First-principles data

1. LaCuTeSe (#11): HSE06 calculated band gap E_g 1.3 eV
2. MgIrSb (P63/mmc): r2SCAN+rVV10 ΔH_f -0.2 eV per atom
3. NOF₃ (#186): BSE on r2SCAN F K-edge linear dichroism 3.22 Mb, E_CBM − E_peak for the first F K-edge XANES peak (BSE) 7.5 eV
4. Sc₃NiC₄ (#71): r2SCAN ΔH_f -0.5 eV per atom
5. hexagonal Li₂O₂, start: HSE06: GW (G₀W₀@HSE06) calculated band gap E_g 6.8 eV; vs measured: optical gap 3.0 eV (powder, 295 K, UV/Vis diffuse reflectance)
6. alpha-Si₃N₄ (#159): HSE06 calculated minimum direct band gap 6.21 eV, density 3.19 g/cm^3, decomposition energy (negative if stable) -509 meV/atom; vs measured: optical gap 5.6 eV (powder, diffuse reflectance edge), density 3.19 g/cm³ (α)
7. Ac₂CoFeO₆ (#12): r2SCAN+U volume per atom 12 A^3/atom
8. KI (#225): r2SCAN+rVV10 magnetic moment per atom 0.0 Bohr magnetons per atom
9. rock salt NbC (#225): r2SCAN ΔH_f -0.6 eV per atom; vs measured: formation enthalpy -141 kJ/mol
10. cubic Y₂O₃ (#206): r2SCAN mean sound velocity (Debye average) 4.05 km s⁻¹, fastest elastic wave speed in any crystal direction 7.03 km s⁻¹, speed of the slowest acoustic mode in its slowest direction 3.32 km s⁻¹, characteristic acoustic impedance of the polycrystalline material 34.5 MRayl, minimum lattice thermal conductivity at 300 K (Cahill model) 1.08 W/(m·K)
11. LiSrN (P42/mmc): r2SCAN with independent particles and rev-vdW-DF2's gap, where absorption reaches 1 per μm (remark: by direct transitions alone, 0.92 eV above the indirect gap) absorption onset (α = 1 μm⁻¹) 1.17 eV
12. LiMgHg2 (Fm-3m): r2SCAN density 9.27 g/cm^3, decomposition energy (negative if stable) -2 meV/atom, E_coh per atom 1.37 eV per atom, DOS at E_F 0.29 per eV per atom
13. Na4Ga3N3 (P3m1): r2SCAN ΔH_f -0.3 eV per atom
14. Na₄H₃ (#166): r2SCAN+rVV10 magnetic moment per atom 0.0 Bohr magnetons per atom
15. tetragonal PbTiO₃ (#99): r2SCAN density 7.60 g/cm^3, decomposition energy (negative if stable) -27 meV/atom, E_coh per atom 5.75 eV per atom; vs measured: density 7.9 g/cm³ (single crystal)
16. CaRhCuZn3 (P-6m2): r2SCAN decomposition energy (negative if stable) 5 meV/atom, DOS at E_F 0.37 per eV per atom
17. ZrSnN₂ (#160): r2SCAN calculated minimum direct band gap 2.13 eV
18. SrCaNF (R3m): r2SCAN volume per atom 17 A^3/atom
19. LiSnS2 (R-3m): r2SCAN+rVV10 ΔH_f -0.8 eV per atom
20. zircon-type BiVO₄: r2SCAN density 6.26 g/cm^3, decomposition energy (negative if stable) -61 meV/atom, E_coh per atom 5.17 eV per atom; vs measured: density 6.25 g/cm³ (dreyerite, X-ray)
21. NbS₂Cl₂ (#12): r2SCAN+D4, averaged at 300 K ⟨m_h*⟩ 2.55 m_e
22. LuThS₂ (#166): r2SCAN calculated band gap E_g 0.0 eV
23. TcH (#194): r2SCAN density 10.31 g/cm^3, decomposition energy (negative if stable) -6 meV/atom, E_coh per atom 4.37 eV per atom, DOS at E_F 0.33 per eV per atom
24. Ir4InSb12 (Im-3): r2SCAN density 9.44 g/cm^3, decomposition energy (negative if stable) 55 meV/atom, E_coh per atom 3.95 eV per atom, DOS at E_F 0.35 per eV per atom